DFT results

Task: estimate the PBE result for a sheet of Bi2Sb2SeTe5 (remark: doubtful).
Answer: ionization potential 5.11 eV

Task: estimate the PBEsol result for SiC in P3m1, No. 156 (+2.4% biaxial strain parallel to (10-10), zero out-of-plane strain).
Answer: E(ε) − E(0) 20.10 meV atom⁻¹ and average of the two in-plane principal stresses (tension taken as positive) 12.64 GPa

Task: estimate the LDA result for ideal beta-cristobalite GeO2 in Fd-3m (on the lattice of TiO2).
Answer: ⟨dNN⟩ 1.795 Å and ⟨d⟩ from the Ge site to its 4 NNs 1.795 Å

Task: estimate the HSEsol result for Pb2HfTiO6 in R3m.
Answer: calculated band gap Eg 4.04 eV

Task: estimate the HSE06@PBE result for BaAl2SnO6 in R32, No. 155 (pressurized to 2.5 GPa).
Answer: calculated lowest direct band-gap energy E_dir 1.719 eV

Q: What does PBEsol+U give for wolframite NiWO4 (-1.5% uniaxial strain parallel to [001])?
A: The total magnetic moment per atom is 0.33 μ_B/atom.

Q: What does PBE give for La2Pd2Pb in P4/mbm?
A: The electronic DOS in a window of about ±0.2 eV centered on the Fermi energy is 0.645 states/eV per atom.

Q: What does PBE give for LuPtSn2 in P4/mmm, No. 123?
A: The electronic DOS in a window of about ±0.2 eV centered on the Fermi energy is 0.451 states/eV per atom and the ⟨vF⟩ is 7.055 10⁵ m/s.

Q: What does PET-OMat-S (machine-learned potential) give for AuNi4In3 in P-6m2, No. 187?
A: The enthalpy of formation is 0.29 eV/atom.

When unstrained LiCl (rock salt, Fm-3m) is measured, the band gap is 9.4 eV (mostly low-temperature values).
Task: estimate the PBE0 result for rock-salt LiCl in Fm-3m (+2% biaxial strain in the (110) plane, other dimensions held).
Answer: calculated band gap Eg 8.40 eV

Experiment gives Mg2Si (Fm-3m) a highest zone-centre phonon of 266.9 cm⁻¹ (300 K, infrared-active TO mode).
Q: What does PET-OMat-S (machine-learned potential) give for cubic Mg2Si (remark: without LO-TO splitting)?
A: The maximum zone-center phonon frequency (no LO-TO splitting) is 277 1/cm.

Q: What does PBEsol give for ordered Ge1.5Si1.5N4 in C2, No. 5 (-1% uniaxial strain parallel to [001])?
A: The calculated band gap Eg is 2.93 eV.